First-principles data

When Ge2ZrSiN4 [I-4] is calculated with PET-OMAD-S (machine-learned potential) (remark: without LO-TO splitting), the maximum zone-center phonon frequency (no LO-TO splitting) is 802 1/cm.
We ran PET-OMat-S (machine-learned potential) on InAl$_2$Sc$_3$N$_6$ [P31m] and found that its formation energy is -1.3 eV per atom.
We ran HSE06@PBE on SnGeSi$_2$O$_8$ [Cmm2] and found that its calculated bandgap is 4.4 eV.
When GeSi$_3$ [Cm] (ε = +1% along [100], all other strain components zero) is calculated with GFN1-xTB (tight binding), the calculated smallest direct gap is 0.661 eV.
When TiHfPb$_2$S$_6$ [Pmm2] is calculated with GGA-PBE (remark: doubtful), the electron band mass is 0.71 m₀.
When bcc Au is calculated with EAM (force field), the volume per atom is 17 Å³ per atom. Measurements on Au (Fm-3m) find a volume of 16.96 Å³/atom (diffraction).
We ran GGA-PBE on Ti$_3$C$_2$Si MAX phase (biaxially strained by +1.5% in the (0001) plane) and found that its a is 3.119 Å, its c-axis length is 17.60 Å, its density ρ is 4.386 g/cm3, its mean nearest-neighbor separation is 2.224 Å, its d$_{min}$(Ti–first shell) is 2.106 Å and its distance from Ti to its farthest first-shell neighbor is 2.207 Å. In the lab, unstrained Ti3C2Si (P63/mmc) shows a = 3.074, c = 17.68 Å (diffraction) and a density of 4.52 g/cm³ (theoretical (X-ray) density).
We ran PET-OMat-S (machine-learned potential) on Li$_2$GeWO$_6$ [R$\bar{3}$] (ε$_{biax}$ = +3.6% in the (10$\bar{1}$0) plane, all other strains zero) and found that its energy difference ΔE with respect to the unstrained lattice is 29.83 meV per atom and its mean biaxial stress (tension positive) is 12.38 GPa.